DFT results

## Cu3Sn in P63/mmc
r2SCAN meta-GGA results
volume: 14 Å3/atom
experiment: Cu3Sn (Cmcm): volume 14.29 Å³/atom (293 K, diffraction)

## Cs4Au2AsP in Amm2, -1.6% uniaxial strain along [100]
GGA-PBEsol results
volume: 34 Å3/atom

## CsGaSe3 in Cc
r2SCAN meta-GGA results
volume: 34 Å3/atom
experiment: CsGaSe3 (P21/c): volume 32.34 Å³/atom (diffraction)

## MnCoPtNi in Pmmm
GGA-PBEsol results
volume: 12 Å3/atom

## L12 TiCo3 in Pm-3m, +3% biaxial strain in the (110) plane
DFT-LDA results
remark: doubtful
volume: 11 Å3/atom
experiment: unstrained TiCo3 (Pm-3m): volume 11.38 Å³/atom (diffraction)

## YTaN2O in Pmc21, at 20 GPa
HSE06 hybrid DFT results
volume: 11 Å3/atom

## LaHO2 in P21/m
r2SCAN meta-GGA results
volume: 13 Å3/atom

## MnAg8Cu2 in C2/m
GGA-PBEsol results
volume: 16 Å3/atom

## Ru2In3Pb in Fmmm
GGA-PBEsol results
volume: 21 Å3/atom

## AgCu3Al6 in P3m1
HSEsol results
volume: 15 Å3/atom

## MnPt7Si2 in I4/mmm
MACE-MPA-0 (machine-learned potential) results
volume: 15 Å3/atom

## hexagonal strontium nickelate in P63/mmc, at 9 GPa
r2SCAN meta-GGA results
volume: 11 Å3/atom